First-principles data

Formula, Space group, Case, Functional, Theoretical bandgap energy [eV], lab value
TiMoS2Te2, "P-6m2, No. 187", "biaxial ε∥ = -0.75%, (0001) plane", r²SCAN+rVV10, 0.0, -
CuAu-type NiPt, -, "AFM, alternating (100) planes", r2SCAN, 0.0, "Pt0.5Ni0.5 (alloy, disordered fcc, Fm-3m): band gap 0 eV (a metal, no gap)"
AgRu, "Ama2, No. 40", -, PBEsol, 0.0, -
Al3As2Bi, "P3m1, No. 156", -, PBEsol0, 1.0, -
InGaAsSb, P2221, -, r2SCAN, 0.0, -
cubic perovskite PbHfO3, -, relaxed from Pmmm, vdW-DF-cx, 2.4, "PbHfO3 (perovskite, Pbam): band gap 3.4 eV (optical measurement)"
BN, "Fmm2, No. 42", at 4 GPa, LDA, 2.7, "BN (phase not stated) at ambient pressure: band gap 6.4 eV (300 K, indirect)"
diamond (C), -, "+4.5% strain along the [001] axis, no transverse cell relaxation", non-SCC DFTB (tight binding), 6.9, "unstrained C (diamond, Fd-3m): band gap 5.47 eV"
laurite (RuS2), -, -, HSE03, 1.3, "band gap 1.3 eV (single crystal, optical)"
Hf3SnO8, "Pmm2, No. 25", -, HSE06@PBE, 4.2, -
Cd2Ta2O7, Fd-3m, -, LDA, 1.8, band gap 3.35 eV
tetragonal BaTiO3, P4mm, -, HSE06, 3.3, band gap 3.15 eV
BeZn2S2Te, "Imm2, No. 44", -, r²SCAN+D3(BJ), 1.8, -
InGaPAs, "P3m1, No. 156", lattice fixed to that of InGaPSb, RPBE, 0.0, -
Si2N2O, Cmc21, -, B3LYP, 6.9, -
cubic SrTiO3, -, "-4.5% strain along the [111] axis, no transverse cell relaxation", PBEsol, 1.7, "unstrained SrTiO3 (cubic perovskite, Pm-3m): band gap 3.2 eV"